Compound & Space group & Case & Method & Theoretical E$_g$^dir [eV] & observed \\
\hline
zircon-type ScVO4 & I41/amd & (110) surface, 7.2 Å film & HSE & 4.032 & bulk ScVO4 (I41/amd): optical gap 3.49 eV (77 K, lowest band of the luminescence excitation spectrum) \\